With r²SCAN, we obtain for Nb₂GaAl₃ (No. 166) (external pressure of 3 GPa) a lattice constant a of 5.093 Å, a lattice constant c of 12.26 Å, a density of 6.087 g/cm³, a mean distance to the nearest neighbour of 2.665 Å, a shortest distance from Al to its first shell of neighbours of 2.517 Å and a longest distance from Al to its first shell of neighbours of 2.547 Å.
Calculations on V₃MoO₆ (No. 146) with r²SCAN (remark: doubtful) yield a lattice constant a of 4.965 Å, a lattice constant c of 14.35 Å, a density of 5.607 g/cm³ and a mean distance to the nearest neighbour of 1.970 Å.
With r²SCAN+D3(BJ), we obtain for tellurium(IV) oxide (No. 41) (remark: doubtful) a lattice constant a of 6.046 Å, a lattice constant b of 5.676 Å and a lattice constant c of 4.991 Å.
Calculations on Ta2Au3 (Fmmm) with r²SCAN yield a lattice constant a of 4.113 Å, a lattice constant b of 4.114 Å, a lattice constant c of 20.54 Å, a density of 18.21 g/cm³, a mean distance to the nearest neighbour of 2.868 Å and a mean distance from Ta to its 12 nearest neighbours of 2.892 Å.
When BaSi2 (P-3m1) is measured, a = 4.061, c = 5.293 Å (polycrystal, powder XRD) and the density is 4.26 g/cm³ (high-pressure form, EuGe2 type). Calculations on trigonal barium silicide with r²SCAN yield a lattice constant a of 4.057 Å, a lattice constant c of 5.378 Å, a density of 4.191 g/cm³, a mean distance to the nearest neighbour of 2.733 Å, a shortest distance from Si to its first shell of neighbours of 2.442 Å and a longest distance from Si to its first shell of neighbours of 2.442 Å.
With r²SCAN, we obtain for Ti₅Ga (No. 65) (ε_[001] = +3%, uniaxial) a lattice constant a of 3.994 Å, a lattice constant b of 12.14 Å, a lattice constant c of 4.126 Å, a density of 5.129 g/cm³, a mean distance to the nearest neighbour of 2.832 Å and a shortest distance from Ti to its first shell of neighbours of 2.821 Å.
Experiment gives LiGaSe2 (Pna21) a density of 4.24 g/cm³ (single crystal, calculated from X-ray cell). Calculations on lithium gallium diselenide (No. 115) with r²SCAN yield a lattice constant a of 3.908 Å, a lattice constant c of 6.022 Å, a density of 4.236 g/cm³ and a mean distance to the nearest neighbour of 2.447 Å.
Measurements on CaSe (Fm-3m) find a = 5.91 Å (host lattice for dilute Eu2+ doping) and a density of 3.8 g/cm³. With GGA-PBEsol, we obtain for rock-salt CaSe (Fm-3m) a lattice constant a of 5.869 Å, a density of 3.912 g/cm³, a mean distance to the nearest neighbour of 2.934 Å and a mean distance from Ca to its 6 nearest neighbours of 2.934 Å.
With r²SCAN, we obtain for LaYAg₂ (No. 225) a lattice constant a of 7.459 Å, a density of 7.100 g/cm³ and a mean distance to the nearest neighbour of 3.230 Å.
With r²SCAN, we obtain for SrB2PtO6 (R-3) a lattice constant a of 4.860 Å, a lattice constant c of 16.91 Å, a density of 5.767 g/cm³, a mean distance to the nearest neighbour of 1.553 Å, a shortest distance from Sr to its first shell of neighbours of 2.511 Å and a longest distance from Sr to its first shell of neighbours of 2.511 Å.
In the lab, unstrained CsNdS2 (P63/mmc) shows a = 4.205 Å. With GGA-PBEsol, we obtain for CsNdS₂ (No. 194) (-1.5% (0001) biaxial strain) a lattice constant a of 4.097 Å, a lattice constant c of 15.95 Å, a density of 4.887 g/cm³, a mean distance to the nearest neighbour of 2.956 Å, a shortest distance from S to its first shell of neighbours of 2.794 Å and a longest distance from S to its first shell of neighbours of 2.794 Å.
As measured, unstrained TeO3 (R-3c) has a = 4.908, c = 13.061 Å (diffraction). Calculations on beta-tellurium(VI) oxide (-3% (0001) biaxial strain) with r²SCAN (remark: doubtful: two programs disagree under PBEsol) yield a lattice constant a of 4.788 Å, a lattice constant c of 13.31 Å, a mean distance to the nearest neighbour of 1.909 Å, a shortest distance from Te to its first shell of neighbours of 1.909 Å, a longest distance from Te to its first shell of neighbours of 1.909 Å and a strain normal to the (0001) plane of 1.906 %.
With r²SCAN, we obtain for CsKPbF₆ (No. 156) a lattice constant a of 6.260 Å, a lattice constant c of 4.831 Å, a density of 4.995 g/cm³, a mean distance to the nearest neighbour of 2.263 Å, a shortest distance from F to its first shell of neighbours of 2.075 Å and a longest distance from F to its first shell of neighbours of 2.083 Å.
Measurements on unstrained HfSe2 (CdI2 type, P-3m1) find a = 3.748 Å. Measurements on unstrained HfSe2 (P-3m1) find a density of 7.46 g/cm³. Calculations on 1T-HfSe2 (P-3m1) (-2.4% biaxial strain in the (0001) plane) with r²SCAN+D3(BJ) yield a lattice constant a of 3.661 Å, a lattice constant c of 6.269 Å, a density of 7.675 g/cm³, a mean distance to the nearest neighbour of 2.648 Å, a shortest distance from Se to its first shell of neighbours of 2.648 Å and a longest distance from Se to its first shell of neighbours of 2.648 Å.
Measurements on LuNiSb (F-43m) at ambient pressure find a = 6.219 Å (diffraction). Calculations on half-Heusler LuNiSb (F-43m) (at 4 GPa) with r²SCAN yield a lattice constant a of 6.152 Å, a density of 10.14 g/cm³, a mean distance to the nearest neighbour of 2.664 Å, a shortest distance from Lu to its first shell of neighbours of 2.664 Å, a longest distance from Lu to its first shell of neighbours of 2.664 Å and a change in volume of -3.445 %.
With r²SCAN, we obtain for GaAl₂N₃ (No. 139) (external pressure of 5 GPa) a lattice constant a of 2.883 Å, a lattice constant c of 12.25 Å, a density of 5.406 g/cm³, a mean distance to the nearest neighbour of 2.009 Å, a shortest distance from N to its first shell of neighbours of 1.995 Å and a longest distance from N to its first shell of neighbours of 2.075 Å.